Simulation summary

DFT (r2SCAN) run on rhombohedral Mg2Al7O [R-3m, rhombohedral] finished: volume = 15 Å³ per atom
hybrid DFT (HSE06) run on B1 AlN finished: volume = 8 Å³ per atom; vs lab value: AlN (P63mc): volume 10.43 Å³/atom (diffraction)
DFT (PBEsol) run on tetragonal MoTc2Si [P4/mmm, tetragonal] finished: volume = 14 Å³ per atom
r²SCAN+rVV10 run on monoclinic Tl2GeS4 [C2/m, monoclinic] finished: volume = 26 Å³ per atom
DFT (r2SCAN) run on cubic ZrPtGe [F-43m, cubic] finished: volume = 20 Å³ per atom; vs lab value: ZrPtGe (Pnma): volume 16.91 Å³/atom (295 K, diffraction)
DFT (r2SCAN) run on rhombohedral Sr7Sn2Bi2 [R-3m, rhombohedral] finished: volume = 42 Å³ per atom
hybrid DFT (HSE06) run on Zn6Pd3O6(BO3)2 [Cmmm] finished: volume = 12 Å³ per atom
DFT (r2SCAN) run on monoclinic Zn2HfSnN4 [P2_1, monoclinic] finished: volume = 13 Å³ per atom